Calculated properties

Au$_2$SnF$_8$ (P$\bar{1}$) was studied in HSE06+D3(BJ) (remark: doubtful), where its mean electron mass equals 3.69 electron masses. AgPd$_5$Mn$_4$ (P4/mmm) was studied in rev-vdW-DF2+SOC (remark: not the ground state), where its density of states within about 0.4 eV of the Fermi level equals 0.487 states/eV per atom, its largest spin moment on one atom equals 3.901 μB and its largest orbital moment on one atom, in size equals 0.029 μB. PbFCl-type NdSF was studied in PBEsol, where its lattice constant a equals 3.891 Å, its lattice constant c equals 6.802 Å, its density equals 6.297 g/cm³, its mean distance to the nearest neighbour equals 2.610 Å and its shortest distance between two atoms equals 2.498 Å. As measured, it has a = 3.933, c = 6.908 Å (X-ray diffraction) and a density of 6.23 g/cm³ (tetragonal PbFCl type, X-ray density). the AlCu$_2$Ba (010) surface (Pmmn) (6.9 Å thick film) was studied in r2SCAN (remark: doubtful), where its density of states within about 0.2 eV of the Fermi level equals 0.751 states/eV per atom. Within HSE06, Al$_{\mathrm{Zn}}$ in ZnCd$_3$SSe$_3$ (Amm2) (1-in-4 replacement) is found to have a calculated widest gap near the Fermi level of 1.645 eV and a calculated gap between filled and empty levels of 0.000 eV. A neutral Cr interstitial in TlCrOsO6 (P312) (27-atom cell) was studied in PBEsol, where its net spin moment of the cell equals 8.938 μB and its largest spin moment on one atom equals 2.348 μB. Ti$_{\mathrm{Lu}}$ in ScLuLa$_2$O$_6$ (P$\bar{6}$m2) (1-in-4 replacement) was studied in PBEsol, where its net spin moment of the cell equals 1 μB and its largest spin moment on one atom equals 0.133 μB. Within HISS+SOC, the (100) surface of Nb2O3 (C2/c) (8.2 Å film) (remark: doubtful) is found to have a calculated band gap of 0.27 eV. Within r2SCAN, Vac$_{\mathrm{Si}}$[0] (site 9 of 14) in ordered Sn$_{0.0625}$Ge$_{0.0625}$Si$_{0.875}$ (R3m) (48 atoms/cell) is found to have a mean outward shift of the defect site's first shell of neighbours of -0.552 Å and a largest shift of a host atom of 1.822 Å. RhAgRb$_2$Cl$_6$ (Fm$\bar{3}$m) was studied in HSE12s, where its calculated smallest direct gap equals 2.747 eV. O$_{\mathrm{i}}$[0] in Ca$_2$RbCl$_5$ (Immm) (32-site supercell, all Δμ = 0 relative to the elemental phases) was studied in AM05 (remark: doubtful: it includes the strain energy of another functional's geometry), where its defect formation energy equals 0.71 eV. Ga$_{\mathrm{Zn}}$ (site 4 of 4) in ordered Hg$_{0.5}$Zn$_{0.5}$Se (P3m1) (1-in-12 replacement) was studied in r2SCAN+SOC (remark: doubtful: it includes the strain energy of another functional's geometry), where its substitution energy equals 1.20 eV. LaMgNO (Pca2$_1$) was studied in SevenNet-l3i5 (machine-learned potential), where its energy of formation equals -2.00 eV per atom. Within vdW-DF, the (110) surface of VRh (P4/mmm) (9.5 Å film) is found to have a work function of 4.25 eV. Within PBEsol, the La$_2$GdO$_3$ (10$\bar{1}$0) surface (P$\bar{3}$m1) (9.2 Å thick film) is found to have a surface energy of 1.31 J/m². Within PBEsol, a neutral Sn-on-Ge antisite (site 5 of 6) in Sn5Ge6C (Cm) (36-atom cell, from the pure elements) is found to have a defect formation energy of 0.11 eV. A neutral Sb-on-Ca antisite in Ca2RhNi3Sb4 (P-4m2) (30-atom cell) was studied in r2SCAN, where its density of states within about 0.4 eV of the Fermi level equals 0.534 states/eV per atom. Within PBEsol, Cu$_4$BaAs$_2$ (R$\bar{3}$m) is found to have a density of states within about 0.2 eV of the Fermi level of 0.291 states/eV per atom. Within HSE06, Vac$_{\mathrm{Cu}}$[0] (next to 6 Cu and 8 Zr) in Cu$_3$RhZr$_4$ (R$\bar{3}$m) (32 atoms/cell) is found to have a density of states within about 0.4 eV of the Fermi level of 0.665 states/eV per atom. Within HSE06, Vac$_{\mathrm{O}}$[0] (next to 1 Zn) in Zn$_2$CaNa$_2$O$_4$ (C2/m) (27 atoms/cell) is found to have a calculated widest gap near the Fermi level of 2.402 eV and a calculated gap between filled and empty levels of 2.402 eV. Within HSE06, Y$_6$Si$_2$SbTe$_3$ (P$\bar{1}$) is found to have a density of states within about 0.4 eV of the Fermi level of 0.202 states/eV per atom. Within LDA, an isolated sheet of SnZrTe$_4$ (Cmc2$_1$) (1 monolayer) is found to have a calculated smallest direct gap of 0.793 eV. the CuNiZrSi$_2$ (100) surface (I$\bar{4}$m2) (7.4 Å thick film) was studied in PBEsol, where its density of states within about 0.2 eV of the Fermi level equals 0.630 states/eV per atom. NiRh$_2$Mg (I$\bar{4}$m2) was studied in HSE06 (remark: doubtful: the average over energy may be far from the value at the Fermi level itself, and can even change the other way), where its density of states within about 0.4 eV of the Fermi level equals 0.584 states/eV per atom.